DFT results

1. Sc2Ge2O7 (space group Fd-3m): hybrid DFT (HSE06) theoretical Eg 5.6 eV
2. orthorhombic indium monosulfide (space group Pnnm): DFT (r2SCAN) volume 27 A^3/atom; vs expt.: volume = 23.29 Å³/atom (diffraction)
3. rhombohedral Ti7SiO16 (space group R-3): r²SCANh, of the electrons alone, at long wavelengths birefringence magnitude 0.081, index of refraction (n) 2.696
4. orthorhombic Mg-Rh-Bi compound MgRhBi (space group Ima2): r²SCAN+rVV10 magnetization M 0.0 μB per atom
5. cubic Sc4C3 (scandium carbide) (space group I-43d), temperature: 300: Boltzmann equation in PET-MAD, on a structure that the potential relaxed and DFT didn't average κL at 300 K (MLIP, BTE) 11.06 W/m·K, κph at 300 K along the most thermally conductive direction, from the BTE using a machine learning potential (MLP) 11.06 W/m·K, Boltzmann-transport lattice thermal conductivity κl along the poorest-conducting direction at 300 K from a machine-learned force field 11.06 W/m·K, lattice thermal conductivity anisotropy ratio κ_max/κ_min at 300 K (BTE, machine-learned potential) 1.00, isotropic average of κl at 300 K in the absence of isotopic disorder (MLFF-based Boltzmann transport calculation) 11.07 W/m·K, average phonon linewidth-to-frequency ratio at 300 K from the Boltzmann transport equation with a machine-learned interatomic potential 0.98 %
6. CaGa2Si2As2 (space group R-3m): hybrid DFT (HSE06) theoretical Eg 0.8 eV
7. hexagonal La3NiRh2P3 (lanthanum nickel rhodium phosphide) (space group P63/mmc): DFT (r2SCAN) ΔHf -1.3 eV per atom
8. orthorhombic AlGaHgSiAs4 (space group P222), (110) face: DFT (r2SCAN) surface energy 0.6 J/m²
9. tetragonal SnSiSe4 (space group I-42m): r²SCAN+rVV10 ΔHf -0.4 eV per atom
10. tetragonal Nb2Ta4Ba5CsO18 (space group P4/mmm): DFT (r2SCAN) magnetization M 0.0 μB per atom
11. trigonal Mg2AgB3 (magnesium silver boride) (space group P-3m1): DFT (r2SCAN) ωp,min over all directions 3.04 eV, largest principal plasma frequency 5.53 eV, rms Fermi velocity 7.35 10⁵ m/s, resistivity–mean free path product 16.0 10⁻¹⁶ Ω m², (ρλ)_min (best transport axis) 12.5 10⁻¹⁶ Ω m², ρ0λ along the worst transport axis 35.6 10⁻¹⁶ Ω m²
12. orthorhombic Ge6S7 (space group Cmcm): r²SCAN+D4 magnetization M 0.0 μB per atom
13. BiSnTe4 (space group P-3m1), (0001) surface: DFT (r2SCAN) surface energy 0.1 J/m²
14. rhombohedral Nb4Ti4Ba4KRb3O24 (space group R3m): DFT (r2SCAN) bulk elastic modulus 107 GPa
15. rhombohedral AgSb3 (silver antimonide) (space group R-3m): Eliashberg theory (on r²SCAN's linear response, with PBEsol's spin-orbit correction) Sommerfeld constant from r2SCAN with any spin-orbit coupling correction included 9.32 mJ/(mol K²), anisotropic Eliashberg Tc with the r2SCAN functional (incl. SOC correction, if any) 5.6 K, electron-phonon interaction constant λ 1.03, isotropic Eliashberg Tc (r2SCAN, SOC-corrected where applicable) 5.5 K, relative spread of the superconducting gap over the Fermi surface (r2SCAN, with any SOC correction) 25 %, r2SCAN London penetration depth λL in the clean limit, including any SOC correction 38 nm
16. Li2Ca6Sc4O11 (space group P-3m1): r²SCAN, for the best-conducting or the mean polarisation interband onset energy (interband ε₂ = 1, best-conducting or average polarisation) 0.38 eV, lowest plasmon resonance energy (max-conductivity or avg. polarization) 0.72 eV